Within HSE06+SOC, p-type transport in CsCa(N3)3·H2O (P-1, triclinic) (remark: The holes are so heavy that they may hop rather than move in bands, which the calculation assumes) is found to have an absolute Seebeck coefficient S(T = 600 K) at doping level N = 1e+18 cm⁻³ of 780 μV/K, an absolute Seebeck coefficient S(T = 600 K) at doping level N = 1e+19 cm⁻³ of 581 μV/K, an absolute Seebeck coefficient S(T = 600 K) at doping level N = 1e+20 cm⁻³ of 384 μV/K and an absolute Seebeck coefficient S(T = 600 K) at doping level N = 1e+21 cm⁻³ of 190 μV/K.
P-type transport in Cu2S2Se2SiZn (Fmm2, orthorhombic) was studied in r2SCAN+SOC, where its absolute Seebeck coefficient S(T = 900 K) at doping level N = 1e+18 cm⁻³ equals 755 μV/K, its absolute Seebeck coefficient S(T = 900 K) at doping level N = 1e+19 cm⁻³ equals 567 μV/K, its absolute Seebeck coefficient S(T = 900 K) at doping level N = 1e+20 cm⁻³ equals 371 μV/K and its absolute Seebeck coefficient S(T = 900 K) at doping level N = 1e+21 cm⁻³ equals 191 μV/K.
Mo2Ga2C (P63/mmc) was studied in DFT (r2SCAN), where its mean on-site interatomic force constant (IFC) for Mo equals 282 N/m, its mean on-site interatomic force constant (IFC) for Ga equals 103 N/m and its mean on-site interatomic force constant (IFC) for C equals 246 N/m.
digold trioxide (Fdd2, orthorhombic) (at a temperature of 300 K) was studied in DFT (r2SCAN), where its median mean free path of heat-carrying phonons equals 130 nm, its median speed of heat-carrying phonons equals 2.1 km/s and its median τph (heat carriers) equals 61 ps.
Br12CaPb5 (C2/m, monoclinic) was studied in r2SCAN+rVV10 (remark: has imaginary modes), where its maximum imaginary frequency in the phonon spectrum (given as negative) equals -18 cm^-1, its maximum phonon frequency equals 212 cm^-1 and its highest longitudinal-optic mode frequency at the Brillouin zone centre equals 209 cm^-1.
Within r2SCAN+rVV10, WSe2 (P-6m2) is found to have a phonon free energy at 50 K of 35 meV atom⁻¹, a phonon free energy at 100 K of 32 meV atom⁻¹, a phonon free energy at 200 K of 15 meV atom⁻¹, a phonon free energy at 298 K of -11 meV atom⁻¹, a phonon free energy at 600 K of -136 meV atom⁻¹ and a phonon free energy at 1000 K of -360 meV atom⁻¹.
P-type transport in MgSe8Zn7 (F-43m, cubic) was studied in HSE06+SOC, where its absolute Seebeck coefficient S(T = 600 K) at doping level N = 1e+18 cm⁻³ equals 609 μV/K, its absolute Seebeck coefficient S(T = 600 K) at doping level N = 1e+19 cm⁻³ equals 411 μV/K, its absolute Seebeck coefficient S(T = 600 K) at doping level N = 1e+20 cm⁻³ equals 224 μV/K and its absolute Seebeck coefficient S(T = 600 K) at doping level N = 1e+21 cm⁻³ equals 86 μV/K.
AlAs3O9 (Cc) was studied in DFT (r2SCAN) (remark: signs depend on the cell's orientation), where its d31 equals 0.7 pC/N, its d32 equals -1.6 pC/N, its d33 equals 0.8 pC/N and its d35 equals 1.7 pC/N.
Within r2SCAN+SOC, holes in PrOBr (P4/nmm) is found to have an absolute Seebeck coefficient S(T = 600 K) at doping level N = 1e+18 cm⁻³ of 743 μV/K, an absolute Seebeck coefficient S(T = 600 K) at doping level N = 1e+19 cm⁻³ of 545 μV/K, an absolute Seebeck coefficient S(T = 600 K) at doping level N = 1e+20 cm⁻³ of 348 μV/K and an absolute Seebeck coefficient S(T = 600 K) at doping level N = 1e+21 cm⁻³ of 163 μV/K.
Within r2SCAN+SOC, BeSiZr (P63/mmc, hexagonal) (remark: The undoped crystal's own electrons and holes change the coefficient by 10 μV/K or more up to 10²¹ per cm³ at 300 K, up to 10²¹ at 600 K and up to 10²¹ at 900 K, and the second set's often at heavier doping and lower temperature too. Those values, of which some even have their sign reversed, hang on the overlap, and on giving electrons and holes the same relaxation time. HSE06 gives these bands no gap) is found to have a 300 K conductivity-to-relaxation-time ratio (undoped) of 120 ×10¹⁸ per Ω m s, a 600 K conductivity-to-relaxation-time ratio (undoped) of 130 ×10¹⁸ per Ω m s and a 900 K conductivity-to-relaxation-time ratio (undoped) of 160 ×10¹⁸ per Ω m s.
zinc orthogermanate (R-3, rhombohedral) was studied in DFT (r2SCAN) (remark: without LO-TO splitting), where its highest-frequency Γ mode without LO–TO splitting equals 797 cm^-1. Experimentally, Zn2GeO4 (R-3) has a highest zone-centre phonon of 802 cm⁻¹ (micro-Raman).
The XPS Br 3d5/2 signal of BrFeO3Sr2 (P4/nmm, tetragonal) was studied in hybrid DFT (HSE06), where its VBM-referenced binding energy (BE) equals 66.55 eV.
Rb (Im-3m) was studied in DFT (r2SCAN) (remark: At 298 K the displacement of Rb is too large for harmonic theory to hold), where its maximum phonon frequency equals 48 cm^-1, its average phonon frequency equals 31 cm^-1, its Debye temperature from the mean phonon frequency equals 59 K, its widest gap in the phonon density of states equals 0 cm^-1, its vibrational energy at 0 K equals 5.8 meV atom⁻¹ and its mass-specific isochoric heat capacity at 298 K equals 0.291 J/g·K. As measured, Rb (Im-3m) has a Debye temperature of 56 K (bcc).
LiO2V (C2/m, monoclinic) (at a temperature of 300 K) was studied in r2SCAN+U, where its grain-interior phonon thermal conductivity parallel to a at 100 nm grain size equals 10 W/m-K, its intragranular κ_lat along the b axis (grain size 100 nm) equals 11 W/m-K and its lattice thermal conductivity along the c axis within a single 100 nm grain equals 4.8 W/m-K.
Within r2SCAN+U, KCrV2O7 (P2/c) (at 300 K) is found to have a median group speed of heat-carrying modes in the direction of poorest heat conduction of 1.2 km/s and a median relaxation time of heat-carrying phonons along the lowest-κ direction of 7.3 ps.
AsNSr3 (Imma, orthorhombic) was studied in r2SCAN+rVV10 and r2SCAN, where its wavenumber ν̃ of the most intense IR line equals 282 cm^-1, its IIR of the strongest band equals 1162 km/mol, its IR intensity summed over all modes equals 4310 km/mol and its max. polar LO freq. equals 427 cm^-1.